DFT results

MnNiSrAs2 [I-4m2] was studied in LAK (remark: doubtful: it includes the strain energy of another functional's geometry), where its energy of formation equals -0.66 eV per atom.

Ti2ZrBa3O9 [P4mm] was studied in MACE-MPA-0 (machine-learned potential), where its energy of formation equals -3.26 eV per atom.

Within r2SCAN meta-GGA, SnNbBa2O6 [P4/mmm] (remark: doubtful: it includes the strain energy of another functional's geometry) is found to have an energy of formation of -2.74 eV per atom.

LaPt2Si [R-3m] was studied in SCAN (remark: doubtful: it includes the strain energy of another functional's geometry), where its energy of formation equals -1.24 eV per atom.

Within DFT (PBEsol), Sn2SiC2 [R3m] is found to have an energy of formation of 1.00 eV per atom.

Within DFT-LDA, ReSTe [P63mc] is found to have an energy of formation of -0.16 eV per atom.

Fe2PtNi [Cmmm] was studied in DFT (PBEsol) (remark: doubtful: it includes the strain energy of another functional's geometry), where its energy of formation equals -0.11 eV per atom.

ordered Hf0.5Ti0.5O2 [I-4m2] was studied in DFT (PBEsol), where its energy of formation equals -3.38 eV per atom. In experiments on HfTiO4 (orthorhombic alpha-PbO2 type, disordered, Pbcn), the formation enthalpy is -2034 kJ/mol (powder, 298 K, oxide-melt solution calorimetry with tabulated oxide enthalpies).

Within DFT-LDA, Al2YSi2 [P-3m1] is found to have an energy of formation of -0.43 eV per atom.

Within TPSS, Ti2CN [Pmm2] (remark: doubtful: it includes the strain energy of another functional's geometry) is found to have an energy of formation of -1.43 eV per atom.

PdPtGe2 [P21] was studied in DFT (PBEsol), where its energy of formation equals -0.36 eV per atom.

ZrHfGe2O8 [Amm2] was studied in DFT (PBEsol), where its energy of formation equals -2.45 eV per atom.

SnSi11 [R3] was studied in r2SCAN meta-GGA, where its energy of formation equals 0.06 eV per atom.

Within SCAN, NiCo2Ru2Si10 [R3m] (remark: doubtful: it includes the strain energy of another functional's geometry) is found to have an energy of formation of -0.36 eV per atom.

Within DFT (PBEsol), MgCd3Zn2S6 [P3m1] is found to have an energy of formation of -0.79 eV per atom.

Cd3Se3O10 [P21] was studied in MACE-MPA-0+D3(BJ) (machine-learned potential), where its energy of formation equals -1.16 eV per atom.

Within PET-OMat-S (machine-learned potential), a 2D sheet of WSeTe is found to have an energy of formation of -0.32 eV per atom.

Within PBE+D3(BJ), Al2GaInSb4 [P-4m2] (remark: doubtful: it includes the strain energy of another functional's geometry) is found to have an energy of formation of -0.08 eV per atom.

Within PW91, HgTi2N2 [P4mm] (remark: doubtful: it includes the strain energy of another functional's geometry) is found to have an energy of formation of -0.85 eV per atom.

Within DFT (PBE), MnP4 [I4/mmm] (started as Immm) (remark: not the ground state; doubtful: it includes the strain energy of another functional's geometry) is found to have an energy of formation of 0.19 eV per atom.

WTi3Si4 [Pmmm] was studied in DFT (PBE), where its energy of formation equals -0.35 eV per atom.

Within PBE+U, VFeCuO4 [C2221] is found to have an energy of formation of -1.74 eV per atom.

Within r2SCAN meta-GGA, PbGe9 [Cm] (remark: doubtful: it includes the strain energy of another functional's geometry) is found to have an energy of formation of 0.09 eV per atom.

Within MACE-MPA-0 (machine-learned potential), In2Zr3Sr3C2 [P-4m2] is found to have an energy of formation of -0.06 eV per atom.

TaWMo2As4 [Pmm2] was studied in DFT (PBEsol) (remark: doubtful: it includes the strain energy of another functional's geometry), where its energy of formation equals -0.25 eV per atom.

Hg3Sn2Se4Te [I4mm] was studied in PET-MAD-S 1.6 (machine-learned potential), where its energy of formation equals -0.23 eV per atom.

GeBi2SeTe3 [R3m] was studied in r2SCAN meta-GGA (remark: doubtful: it includes the strain energy of another functional's geometry), where its energy of formation equals -0.23 eV per atom.

ordered PtS1.75Te0.25 [R3m] was studied in DFT (PBEsol), where its energy of formation equals -0.40 eV per atom.

PtIrW2 [Pmm2] was studied in DFT (PBEsol) (remark: doubtful: it includes the strain energy of another functional's geometry), where its energy of formation equals -0.29 eV per atom.

MoW2ZrS8 [P-6m2] was studied in PBE+D3(BJ), where its energy of formation equals -1.03 eV per atom.

Within DFT-LDA, GaInMn6C2 [Fm-3m] (spins ferromagnetic) (remark: doubtful: it includes the strain energy of another functional's geometry) is found to have an energy of formation of -0.05 eV per atom.

Ti2Sn2SSe7 [P3m1] was studied in rev-vdW-DF2, where its energy of formation equals -0.74 eV per atom.